Computed values

stannite copper zinc germanium selenide in #121 by r2SCAN-L → length of lattice vector a 5.605 Å, c 11.256 Å [measured: a = 5.606 Å (reported as stannite, Cu/Zn disorder likely, X-ray diffraction)]
sphalerite (zinc sulfide) by HSEsol (remark: without LO-TO splitting) → maximum zone-center phonon frequency (no LO-TO splitting) 284 1/cm [measured: highest zone-centre phonon 277 cm⁻¹ (Raman scattering at room temperature)]
alpha-Fe2O3 in R-3c by r2SCANh → E_f -1.8 eV atom⁻¹ [measured: formation enthalpy -822.2 kJ/mol (trigonal, 293 K)]
rock-salt niobium carbide by BEEF-vdW → E_f -0.5 eV atom⁻¹ [measured: formation enthalpy -140.6 kJ/mol (fcc, 298 K)]
RbBiGeS4 in #14, on the r2SCAN+rVV10 structure by HISS → theoretical Eg 2.9 eV [measured: RbBiGeS4 (monoclinic): band gap 2.23 eV]
HoIr in #221 by vdW-DF2 (remark: 4f moments left out) → Ir spin magnetic moment ms 0.00 Bohr magnetons
A15 Nb3Sn in Pm-3n by DFT (PBE) → E_f -0.2 eV atom⁻¹ [measured: NbSn0.3333 (alloy, Pm-3n): formation enthalpy -21.59 kJ/mol (298 K, Knudsen effusion mass spectrometry at high temperature)]
diiron arsenide in #129 by MS2 → mean atomic volume 13 Å³ per atom [measured: volume 13.10 Å³/atom (diffraction)]
monoclinic perovskite bismuth manganite in #15 by MS2 → theoretical direct band gap 0.44 eV [measured: band gap 0.9 eV (monoclinic distorted perovskite, powder, soft X-ray emission and absorption)]
lithiophilite (lithium manganese phosphate) by r2SCAN+D4 → length of lattice vector a 10.367 Å, unit cell dimension b 6.077 Å, c 4.702 Å [measured: a = 10.419, b = 6.088, c = 4.73 Å (150 K, four-circle X-ray diffraction, on the paper's own axes)]
TiRh3 in Pm-3m by vdW-DF-cx → P-wave velocity 6.44 km/s, transverse sound velocity 3.63 km/s, Debye temperature θD 497 K [measured: Debye temperature 526 K (calorimetric)]
dwornikite (NiSO4·H2O) by r2SCAN+U, at 300 K with vibrations → mean atomic volume 10 Å³ per atom [measured: volume 9.50 Å³/atom (193 K, diffraction)]
SrHI3O9 in #14 by r2SCAN0 → mean atomic volume 15 Å³ per atom
SmCrO3 in Pnma by DFT (PBEsol) (remark: 4f moments left out) → Cr spin magnetic moment ms 2.17 Bohr magnetons
rutile SnO2 in P42/mnm by vdW-DF3-opt2 → mean atomic volume 12 Å³ per atom [measured: volume 11.92 Å³/atom (diffraction)]
hexagonal perovskite Ba5Nb4O15 by vdW-DF3-opt2 → E_f -3.2 eV atom⁻¹